Computed values

AlB3N4 (Pmm2), at 1 GPa by GFN1-xTB (tight binding) -> mean atomic volume 10.7 Å³/atom
ordered W0.25Mo0.75Ru3 (Pmm2), -1% [001] uniaxial strain by PBEsol -> mean atomic volume 13.7 Å³/atom
PbTiBa2O6 (Fm-3m) by PBE+U -> mean atomic volume 14.6 Å³/atom
Hf2ZrVO8 (Pmm2) by PBE -> mean atomic volume 10.9 Å³/atom
cubic potassium fluorosilicate by PBE -> mean atomic volume 15.7 Å³/atom; vs measured: volume = 14.95 Å³/atom (298 K, diffraction)
PbPdSr4 (Pmn2_1) by PBE -> mean atomic volume 37.3 Å³/atom
Cu3Ni (Pm-3m) by PBE -> mean atomic volume 11.7 Å³/atom
sinoite (disilicon dinitride oxide), +1% [001] uniaxial strain by PBEsol -> mean atomic volume 12.1 Å³/atom; vs measured: unstrained Si2N2O (Cmc21): volume = 11.82 Å³/atom (diffraction)